When a Pd substitutional on Ge in α-quartz GeO$_2$ in P3$_1$21 (1 of 9 replaced) is calculated with GGA-PBEsol, the M$_{tot}$ per cell is 2 Bohr magnetons and the largest local spin magnetic moment μ$_{spin}$ is 0.743 Bohr magnetons.
We ran r²SCAN on the (110) surface of Ir1 Pt1 Si1 in F$\bar{4}$3m (slab thickness = 9.9 Å) and found that its electron work function is 5.10 eV.
When Ag3 Ba2 In6 in P$\bar{6}$2m is calculated with GGA-PBEsol (remark: without LO-TO splitting), the highest optical phonon frequency at Γ is 158 cm⁻¹.
We ran r²SCAN on Al6 As5 Be1 P2 in C2 (middle dopant pair) (remark: doubtful) and found that its E(pair) − E(isolated defects) is -0.150 eV.
When a (110) film of ZrTiCoPd (about 8 Å thick (on the ordered crystal's own axes)) is calculated with HSE, the calculated band-gap energy is 0.00 eV.
We ran GGA-PBEsol on Al1 Ca5 Zn2 in Fmmm and found that its D(E) averaged from about 0.4 eV below to about 0.4 eV above E$_F$ is 0.864 states/eV per atom.
When a W substitutional on Hf (site 1 of 4) in C6 Hf4 Nb1 Ti1 in P3m1 (1 of 16 replaced) is calculated with r2SCAN+SOC, the D(E) averaged from about 0.4 eV below to about 0.4 eV above E$_F$ is 0.200 states/eV per atom.
When a neutral H interstitial in PtAu3 in C2/m (32-atom cell) is calculated with rMS-RPBEl, the D(E) averaged from about 0.4 eV below to about 0.4 eV above E$_F$ is 0.300 states/eV per atom.
We ran PET-OMat-S (machine-learned potential) on NaIBr3 in P-1 and found that its lowest ω$_{opt}$(Γ) (< 0 if imaginary) is 27.29 cm⁻¹.
When Mn substituting for Ta in TaCo2 in Fd-3m (25% Mn) is calculated with mBEEF, the D(E) averaged from about 0.4 eV below to about 0.4 eV above E$_F$ is 0.815 states/eV per atom, the spin polarisation near the Fermi level is -9.76 %, the M$_{tot}$ per cell is 13.63 Bohr magnetons and the largest local spin magnetic moment μ$_{spin}$ is 3.624 Bohr magnetons.
When Ge2 Pd2 S1 Se1 in P2$_1$ is calculated with r²SCAN, the formation energy is -0.47 eV per atom.
We ran HSE on a Sr substitutional on Y in Cl6 In2 K1 Y1 in R3 (1 of 4 replaced) (remark: doubtful: it includes the strain energy of another functional's geometry) and found that its energy of substitution is 1.82 eV.
When Ta substituting for Ti in HfTiGe4 in C2/m (1 in 6) is calculated with vdW-DF3-opt1 (remark: doubtful: it includes the strain energy of another functional's geometry), the energy of substitution is 0.32 eV.
We ran HSE on the (100) surface of Ge1 Si5 V1 W2 in Fmm2 (slab thickness = 4.5 Å) and found that its electron work function is 4.47 eV.
We ran HSE on a neutral Ge self-interstitial in Cl3 Ge1 K1 in P$\bar{1}$ (simulation box of 30 atoms) and found that its max. displacement of host atoms is 1.127 angstrom.
When a neutral O self-interstitial in Bi1 O1 Sc2 in P4/nmm (32-atom supercell, referenced to the pure elements) is calculated with HSE (remark: doubtful: it includes the strain energy of another functional's geometry), the E$_{form}$ is -3.67 eV.
When SrAg2GeS4 in I222 is calculated with HSEsol, the strong-absorption onset (α = 10 μm⁻¹) is 3.275 eV, the optical reflectivity at a wavelength of 589 nm is 20.05 %, the n(589 nm) is 2.622, the extinction coefficient at 589 nm is 0.010, the n(193 nm) is 2.511 and the extinction coefficient at 193 nm is 1.536.
When Hf4 P1 Si1 in P4/mcc is calculated with rev-vdW-DF2 (remark: doubtful: it includes the strain energy of another functional's geometry), the formation energy is -0.88 eV per atom.
When C7 Sn1 in P$\bar{4}$3m is calculated with RPA@r2SCAN, the ΔH$_{mix}$ from the Fd$\bar{3}$m end members Sn and C is 1300 meV/atom.
We ran AM05 on the (11$\bar{2}$0) surface of Co2 Fe2 Ni1 in R3m (slab thickness = 3.7 Å) and found that its electron work function is 3.77 eV.
We ran HSE on Cd3 Pb1 S4 in Pm$\bar{3}$m and found that its calculated band-gap energy is 0.00 eV.
We ran DFT-LDA on Al in I4/mmm and found that its D(E) averaged from about 0.4 eV below to about 0.4 eV above E$_F$ is 0.373 states/eV per atom.
When wurtzite CdS in P63mc is calculated with MACE-MPA-0 (machine-learned potential), the volume per atom is 26.3 Å3/atom. Measurements on it find a volume of 25.12 Å³/atom (diffraction).
When Bi2 Eu1 Mg1 in Fmmm is calculated with GGA-PBEsol, the volume per atom is 28.7 Å3/atom.
We ran SOGGA on Ga3 Hf1 Rh4 in P4/mmm and found that its D(E) averaged from about 0.4 eV below to about 0.4 eV above E$_F$ is 0.370 states/eV per atom.
We ran GGA-PBEsol on a Cu substitutional on Ni (next to 4 Ir and 8 Ni) in Ir1 Ni2 Rh1 in P4mm (1 of 16 replaced) and found that its D(E) averaged from about 0.4 eV below to about 0.4 eV above E$_F$ is 1.524 states/eV per atom, its spin polarisation near the Fermi level is -6.88 % and its largest local spin magnetic moment μ$_{spin}$ is 0.258 Bohr magnetons.
We ran HSE on the (001) surface of Cu5 Pt6 Sb1 in Immm (slab thickness = 17.8 Å) and found that its calculated band-gap energy is 0.00 eV.
When a Ti substitutional on Y (site 1 of 2) in La3 O6 Y1 in R$\bar{3}$ (1 of 4 replaced) is calculated with SCAN+rVV10, the M$_{tot}$ per cell is 1 Bohr magnetons and the largest local spin magnetic moment μ$_{spin}$ is 0.747 Bohr magnetons.
When the (010) surface of CaAg3Ga3 in P21/m (4.4 Å film) is calculated with HSE, the calculated band-gap energy is 0.00 eV.
We ran HSE on the (010) surface of Lu1 Ni1 in Pnma (slab thickness = 8.0 Å) and found that its calculated band-gap energy is 0.00 eV.
When Ga8 Sn1 in I4/mmm is calculated with GGA-PBEsol, the volume per atom is 19.0 Å3/atom.
We ran PBEsol+DMFT on B2 VRu and found that its largest long-lived d-shell local moment in the paramagnetic state is 0.419 Bohr magnetons and its maximum instantaneous local moment of a d shell is 1.881 Bohr magnetons.